Simulation summary

CdMg7 (P-6m2, No. 187); RPBE; volume per atom: 23 Å^3/atom
Ag3BO3 (R-3c, No. 167), -0.75% isotropic strain within the (0001) plane; DFT (PBE); lattice strain perpendicular to the (0001) planes: 1.734 %
Ga6Al2P7As (P3m1, No. 156); GFN1-xTB (tight binding); wavenumber of the lowest-lying optical phonon at the Brillouin zone centre (negative if imaginary): 34.30 cm⁻¹
Mn2SiMoO7 (Cm); PBE+U; electron effective mass: 2.22 m_e
BaCaTi2O6 (P4/mmm, No. 123), +1.5% isotropic strain within the (001) plane; rigid-ion Morse (force field); wavenumber of the lowest-lying optical phonon at the Brillouin zone centre (negative if imaginary): 89.12 cm⁻¹
Cr4ZrVC4 (C2/m, No. 12); DFT (PBE); ρ: 6.284 g/cm³; average nearest-neighbour interatomic distance: 1.994 Å; length of lattice vector a: 13.86 Å; b-axis length: 2.960 Å; c-axis lattice parameter: 5.150 Å; cell angle beta (conventional cell): 95.14 °
InAlMgO4 (R3m, No. 160), [11-20], [0001] shear strain component = +3%; HSE06+D4; calculated direct band gap: 4.243 eV
Zr2CS MAX phase, under 2.5 GPa pressure; SCAN; volume per atom: 15 Å^3/atom; vs measured: Zr2CS (P63/mmc) at ambient pressure: volume 15.12 Å³/atom (diffraction)